First-principles data

| Crystal | Space group | System | Method | Remark | Result | experiment |
|---|---|---|---|---|---|---|
| hexagonal LiBaAs | #187 | +2.4% biaxial strain in (0001), no Poisson relaxation | RPBE | - | energy relative to the unstrained cell 9.283 meV/atom; mean in-plane stress, positive in tension 1.938 GPa | - |
| hexagonal CaCdGeP$_{2}$ | #186 | uniaxial [11-20] strain of +2% | r2SCAN | - | volume 23.5 Å³ per atom | - |
| tetragonal Sr$_{2}$TaSnO$_{6}$ | #123 | at 10 GPa | WC | - | density of states within about 0.2 eV of the Fermi level 0.248 states/eV per atom | - |
| Mn3GeC | Pm-3m | - | LDA (VWN) | - | density of states within about 0.2 eV of the Fermi level 0.695 states/eV per atom; spin polarisation near the Fermi level -37.09 %; largest spin moment on one atom 0.936 μB | - |
| cubic MnZn | #221 | - | PBEsol | - | volume 12.7 Å³ per atom | volume 14.47 Å³/atom (diffraction) |
| Fe2PtNi9 | P4/mmm | +1.5% biaxial strain in the (100) plane | MACE-MPA-0 (machine-learned potential) | - | volume 11.7 Å³ per atom | - |
| potassium copper titanium nitride (KCuTiN₂) | P4̄m2 | +1% biaxial (001) strain at constant perpendicular cell length | GW (G0W0 from LDA) | - | theoretical band gap 1.49 eV | - |
| VCo2Pb | Fm-3m | - | LDA | - | net magnetic moment 0.75 μB per atom | - |
| monoclinic HfTaSi$_{2}$O$_{8}$ | #12 | - | rVV10 | - | density of states within about 0.4 eV of the Fermi level 0.087 states/eV per atom | - |
| Re$_{2}$SSe$_{3}$ | - | 2D sheet, in the unit cell of W$_{2}$SSe$_{3}$ | LDA | - | density of states within about 0.2 eV of the Fermi level 0.348 states/eV per atom | - |
| tetragonal Sr$_{2}$FeNbO$_{6}$ | #123 | in the unit cell of Ba$_{2}$FeNbO$_{6}$ | r2SCAN | - | mean distance to the nearest neighbour 2.142 Å; mean distance from the Sr site to its 12 nearest neighbours 2.886 Å | - |
| wurtzite LiF | #186 | (0001) biaxial strain, ε = -2% | r2SCAN | - | theoretical band gap 8.74 eV | unstrained LiF (Fm-3m): band gap 13.6 eV (direct) |
| Ba3Mg2HgB3O9F3 | R3 | - | SevenNet-0 (machine-learned potential) | - | lowest optical phonon at the zone centre (negative if imaginary) 14.53 cm⁻¹ | - |
| tetragonal GeSiO$_{4}$ | #113 | in the unit cell of SnSiO$_{4}$ | PBE | doubtful | mean electronic relative permittivity 4.896; long-wavelength refractive index (mean over directions) 2.213 | - |
| CuSc | Cmcm | - | AM05 | - | formation energy -0.19 eV per atom | - |
| L12 Ni3Mn | Pm-3m | - | PW91 | doubtful | mean Fermi velocity 2.446 10⁵ m/s | - |
| cubic RbKPtI$_{6}$ | #216 | +1.5% strain along [111], no Poisson relaxation | PBEsol | - | energy relative to the unstrained cell 0.563 meV/atom; uniaxial stress, positive in tension 0.322 GPa | - |
| GeSnI$_{4}$ | - | 2D sheet, +1.5% in-plane biaxial strain | PBE+D3(BJ) | - | electron affinity 4.11 eV | - |
| rhombohedral PdNi$_{3}$ | #166 | alternating spin-up and spin-down (11-20) planes | PBE | doubtful | density of states within about 0.4 eV of the Fermi level 2.019 states/eV per atom | - |
| SrFeCO2 | P4/mmm | -4.5% uniaxial strain along [001], other dimensions held | PW91+U | - | density of states within about 0.2 eV of the Fermi level 0.213 states/eV per atom; spin polarisation near the Fermi level 23.73 %; largest spin moment on one atom 2.923 μB; energy relative to the unstrained cell 19.96 meV/atom; uniaxial stress, positive in tension -12.18 GPa | - |
| HfZrGe2O8 | I-4m2 | - | r²SCAN+rVV10 | - | hole mass (harmonic mean over directions) 2.332 m_e | - |
| trigonal Ge$_{2}$Ga$_{2}$S$_{5}$ | #164 | - | r²SCAN+rVV10 | - | density of states within about 0.2 eV of the Fermi level 0.082 states/eV per atom | - |
| tetragonal Ca$_{4}$PSbO | #107 | (001) biaxial strain, ε = +0.8% | PBE+D3(BJ) | - | volume 23.7 Å³ per atom | - |
| In2GaPAs2 | Immm | at 4 GPa | PBEsol | - | lattice constant a 3.798 Å; lattice constant b 5.436 Å; lattice constant c 11.45 Å; density 6.746 g/cm³; mean distance to the nearest neighbour 2.632 Å; shortest distance from In to its first shell of neighbours 2.656 Å | - |